SrHBr (strontium hydride bromide) (space group P4/nmm) | DFT-r2SCAN | formation energy: -1.67 eV/atom
In₃AlGa₂P₂As₄ (space group C222) | DFT-PBE | formation energy: -0.30 eV/atom
ilmenite zinc tin trioxide | DFT-PBE (remark: doubtful: it includes the strain energy of another functional's geometry) | formation energy: -1.39 eV/atom
SnGe₂ (space group P-3m1) | DFT-PBE | formation energy: 0.04 eV/atom
InGaS₂ (space group R3m) | DFT (LDA) (remark: doubtful: it includes the strain energy of another functional's geometry) | formation energy: -0.66 eV/atom
Y₃ScPt₄Bi₄ (space group P-43m) | DFT-PBEsol | formation energy: -1.03 eV/atom
Sb₂Te₃ (diantimony tritelluride) (space group R-3m) | r2SCAN+rVV10 (remark: doubtful: it includes the strain energy of another functional's geometry) | formation energy: -0.12 eV/atom [measured: formation enthalpy = -56.5 kJ/mol (rhombohedral, 298 K)]
Cu₃Mg₂CdP₄ (space group P-42m) | DFT-PBEsol | formation energy: -0.09 eV/atom
VPBr (space group P3m1), freestanding sheet, 1 ML | optB88-vdW (remark: doubtful: it includes the strain energy of another functional's geometry) | formation energy: -0.48 eV/atom
HfNbS4 (space group P2/m), sheet, 1 layer | DFT-PBEsol (remark: doubtful: it includes the strain energy of another functional's geometry) | formation energy: -1.30 eV/atom
TiSnSSe₃ (space group Pm), freestanding sheet, 1 ML | PBE+D3(BJ) | formation energy: -0.64 eV/atom
SnGeO₄ (space group Cmmm) | DFT-PBE (remark: doubtful: it includes the strain energy of another functional's geometry) | formation energy: -1.51 eV/atom
orthorhombic cobalt monophosphide | DFT-PBEsol | formation energy: -0.72 eV/atom [measured: formation enthalpy = -35 kcal/mol (298 K)]
Al₁₂P₉SbAs₂ (space group Cm) | DFT-PBE | formation energy: -0.54 eV/atom
As2Se3 (space group C2/m), sheet, 1 layer | DFT-PBE (remark: doubtful: it includes the strain energy of another functional's geometry) | formation energy: -0.11 eV/atom
TiGeSi (space group F222) | SevenNet-l3i5 (machine-learned potential) | formation energy: -0.49 eV/atom
rutile-type osmium(IV) oxide | DFT-PBEsol | formation energy: -0.97 eV/atom [measured: formation enthalpy = -70.4 kcal/mol (298 K)]
GaAl₂ (space group I4/mmm) | DFT-PBE | formation energy: 0.02 eV/atom
CsCl-type LaZn (space group Pm-3m) | PBE+D4 (remark: doubtful: it includes the strain energy of another functional's geometry) | formation energy: -0.30 eV/atom [measured: formation enthalpy = -60 kJ/mol (give or take 0.053, at 298 K, by solution calorimetry in tin)]
Fe₂NiNO (space group I4mm) | DFT (LDA) (remark: doubtful: it includes the strain energy of another functional's geometry) | formation energy: -0.52 eV/atom
VCoCu (space group I4mm) | MACE-MPA-0 (machine-learned potential) | formation energy: -0.01 eV/atom
Hf₃ZrAl₁₂ (space group Amm2) | MACE-MPA-0 (machine-learned potential) | formation energy: -0.41 eV/atom
Mg5Zn2O7 (space group R-3m) | DFT-PBE (remark: doubtful: it includes the strain energy of another functional's geometry) | formation energy: -2.16 eV/atom
BiSbSeTe₂ (space group P2₁/m), freestanding sheet, 1 ML | PBE+D3(BJ) | formation energy: -0.14 eV/atom